DFT results

## Ni2Pt3Co2 (I4mm, No. 107), +2.4% uniaxial strain along [110]
r2SCAN results
remark: doubtful: the cells may be in different spin or electronic states, so their differences needn't come from the stated change
volume: 13 Å³/atom

## Cu3Pt2 (I4/mmm, No. 139)
r2SCAN results
density: 14.73 g/cm³
mean distance to the nearest neighbour: 2.571 Å
lattice constant a: 2.759 Å
lattice constant c: 17.20 Å
mean distance from the Pt site to its 14 nearest neighbours: 2.781 Å

## Mn3Ge (P6_3/mmc, No. 194), +1.6% uniaxial strain along [1-100]
r2SCAN results
net moment: 1.4 μB/atom
experimental value: unstrained Mn3Ge (D0_22, I4/mmm): saturation moment per atom 0.23 μB (298 K, composition Mn3.4Ge)

## ZnCd3S2Te2 (Pmm2, No. 25)
LMBJ results
mean electron mass: 0.19 m_e

## bromoform (CHBr3) (P6_3, No. 173), at 1.5 GPa
HSE06+D3 results
remark: without LO-TO splitting
top optical phonon: 3172 cm-1

## As4Te3 (R-3m, No. 166), on the lattice of As4Se3
TASK results
density of states within about 0.2 eV of the Fermi level: 0.169 states/eV per atom

## MgRb2H4 (I4/mmm, No. 139)
r2SCAN results
volume: 17 Å³/atom

## Sn3Nb2Te10 (C2/m, No. 12)
rVV10 results
calculated band gap: 0.0 eV

## TaRbP2O8 (C2/m, No. 12), +1% uniaxial strain along [001]
r2SCAN results
remark: doubtful
hole mass (harmonic mean over directions): 3.613 m_e

## FeTaB2 (Pnma, No. 62)
r2SCAN results
energy of formation: -0.5 eV/atom

## Ga3InAsSb3 (Amm2, No. 38)
r²SCAN+D3(BJ) results
volume: 28 Å³/atom

## SmKTe2 (R-3m, No. 166)
MACE-MPA-0 (machine-learned potential) results
energy of formation: -1.4 eV/atom

## In9AgNi5 (P31m, No. 157), +1% biaxial strain in the (0001) plane
MACE-MPA-0 (machine-learned potential) results
volume: 19 Å³/atom

## GaIn3PAs3 (R3m, No. 160), at 4 GPa
SCAN+rVV10 results
remark: doubtful: the gap is so narrow that the bands may be crossed or inverted
calculated smallest direct gap: 0.108 eV

## SnZnAg2S3Te (Cm, No. 8)
HSE06 results
calculated smallest direct gap: 0.961 eV

## BiNiBaO6 (P312, No. 149), on the lattice of BaPtBiO6
r2SCAN results
density of states within about 0.2 eV of the Fermi level: 0.860 states/eV per atom
spin polarisation near the Fermi level: -98.42 %
largest spin moment on one atom: 0.133 μB

## GaYO3 (P4mm, No. 99)
r²SCAN+D3(BJ) results
calculated band gap: 3.7 eV

## GaCr7 (I4/mmm, No. 139)
MACE-MPA-0 (machine-learned potential) results
lowest optical phonon at the zone centre (negative if imaginary): 157.8 cm⁻¹

## Pd2Nb3TaSi4 (Cm, No. 8)
r2SCAN results
volume: 15 Å³/atom

## vanadium aluminum carbide MAX phase (P6_3/mmc, No. 194)
r2SCAN results
energy of formation: -0.6 eV/atom
experimental value: formation enthalpy -188 kJ/mol (give or take 0.037, at 298 K, from a reaction's equilibrium temperature)

## FeLiO3 (R-3, No. 148)
HSE06 results
energy of formation: -1.3 eV/atom

## MnAl (P4/mmm), +3% uniaxial strain along [110]
BLYP results
net moment: 1.1 μB/atom

## hexagonal lithium iodate, -1% uniaxial strain along [0001]
PBEsol results
volume: 13 Å³/atom
experimental value: unstrained LiIO3 (P63): volume 13.44 Å³/atom (diffraction)

## Co3PtCu3 (R3m)
PBEsol results
lattice constant a: 2.558 Å
lattice constant c: 43.52 Å
density: 11.37 g/cm³
mean distance to the nearest neighbour: 2.507 Å

## Cs2NaZnF6 (Fm-3m), +1% biaxial strain in the (111) plane
r²SCAN+SOC results
energy relative to the unstrained cell: 0.840 meV/atom
mean in-plane stress, positive in tension: 0.788 GPa

## InScSe2 (P-3m1, No. 164)
PET-MAD-S 1.6 (machine-learned potential) results
energy of formation: -1.3 eV/atom

## Sr4SiGeO8 (Cmmm, No. 65)
r2SCAN results
mean electron mass: 0.44 m_e

## TiZnCdSe4 (I-4, No. 82)
PET-OMat-S (machine-learned potential) results
elastic constant C44: 15.65 GPa
Poisson's ratio (Hill average): 0.285
longitudinal speed of sound in a polycrystal: 2.974 km/s
transverse speed of sound in a polycrystal: 1.631 km/s
elastic Debye temperature: 179.1 K

## CsKWBr6 (F-43m)
PBEsol results
shear modulus (Hill average): 7.06 GPa
Young's modulus (Hill average): 18.14 GPa
elastic constant C11: 20.68 GPa
elastic constant C12: 10.78 GPa
elastic constant C44: 8.95 GPa
Poisson's ratio (Hill average): 0.285

## Bi5Ti3In (P6/mmm, No. 191)
r2SCAN results
volume: 29 Å³/atom

## CuRu4 (Immm, No. 71)
AM05 results
density of states within about 0.2 eV of the Fermi level: 1.040 states/eV per atom

## LaAuSbBi (Pmm2, No. 25), -1% uniaxial strain along [001]
r2SCAN results
longest distance from Bi to its first shell of neighbours: 3.491 Å
mean transverse strain: 0.380 %